First-principles data

crystal  symmetry  system  theory  remark  result  lab value
cubic gallium(II) sulfide (GaS)  Fm-3m, cubic  -  PBE+D3(BJ)  -  density ρ 4.805 g/cc; mean nearest-neighbour distance 2.601 Å; a-axis length 5.201 Å; min. NN distance for Ga 2.601 Å  GaS (P63/mmc): density 3.86 g/cm³ (298 K)
orthorhombic aluminium tantalate (AlTaO₄)  Cmc2₁, orthorhombic  -  DFT-r2SCAN  -  density ρ 6.334 g/cc; mean nearest-neighbour distance 1.835 Å; a-axis length 3.605 Å; unit-cell parameter b 16.03 Å; cell length c 4.935 Å  AlTaO4 (alumotantite, Pbcn): density 7.47 g/cm³
V2IrNiSi2  R3m  -  DFT-PBEsol  -  density ρ 7.747 g/cc; mean nearest-neighbour distance 2.389 Å; a-axis length 3.932 Å; cell length c 19.64 Å; mean distance between the iridium site and the 8 closest atoms 2.455 Å  -
cubic perovskite barium titanium oxide  -  -3% (110) biaxial strain  DFT-PBE  -  density ρ 6.236 g/cc; mean nearest-neighbour distance 2.129 Å; minimum first-shell distance around O 1.948 Å; distance from O to its farthest first-shell neighbor 1.997 Å; relative change in the (110) interplanar spacing 1.797 %  unstrained BaTiO3 (cubic perovskite, Pm-3m): density 6 g/cm³
trigonal Pt₂CoFe₃  P3m1, trigonal  -  DFT-PBEsol  doubtful: the run may have ended in a false, metastable or unconverged electronic or spin state  density ρ 13.75 g/cc; mean nearest-neighbour distance 2.474 Å; a-axis length 2.635 Å; cell length c 12.39 Å; mean distance between the platinum site and the 12 closest atoms 2.705 Å  -
tetragonal CdSn₃O₄  P4mm, tetragonal  -  PBE+D3(BJ)  -  density ρ 6.550 g/cc; mean nearest-neighbour distance 2.212 Å; a-axis length 5.419 Å; cell length c 4.598 Å; mean distance between the cadmium site and the 4 closest atoms 2.290 Å  -
KCuIn  F-43m  -  DFT-PBE  -  density ρ 3.982 g/cc; mean nearest-neighbour distance 3.088 Å; a-axis length 7.132 Å; mean distance between the copper site and the 8 closest atoms 3.088 Å  -
thortveitite (scandium disilicate)  C2/m, monoclinic  -  DFT-PBE  -  density ρ 3.306 g/cc; mean nearest-neighbour distance 1.723 Å; a-axis length 6.551 Å; unit-cell parameter b 8.578 Å; cell length c 4.733 Å; conventional-cell β 102.9 degrees  density 3.39 g/cm³, a = 6.503, b = 8.498, c = 4.682 Å (structure refinement, on the paper's own axes)
ErNbC2  R-3m  -  DFT-PBEsol  -  density ρ 9.469 g/cc; mean nearest-neighbour distance 2.281 Å; a-axis length 3.240 Å; mean distance between the erbium site and the 6 closest atoms 2.404 Å  -
rock salt scandium mononitride  Fm-3m, cubic  -  DFT-PBE  -  density ρ 4.246 g/cc; a-axis length 4.518 Å; mean distance between the scandium site and the 6 closest atoms 2.259 Å  density 4.2 g/cm³, a = 4.44 Å (diffraction)
rhombohedral GaV₃Ti₃Ge  R3, rhombohedral  -  DFT-PBEsol  -  density ρ 6.369 g/cc; mean nearest-neighbour distance 2.488 Å; a-axis length 6.848 Å; cell length c 8.451 Å; mean distance between the titanium site and the 14 closest atoms 2.829 Å  -
hexagonal TiSiC₂  P6₃mc, hexagonal  -  DFT-PBE  -  density ρ 3.495 g/cc; mean nearest-neighbour distance 1.943 Å; a-axis length 3.197 Å; cell length c 10.73 Å; mean distance between the titanium site and the 4 closest atoms 2.027 Å  -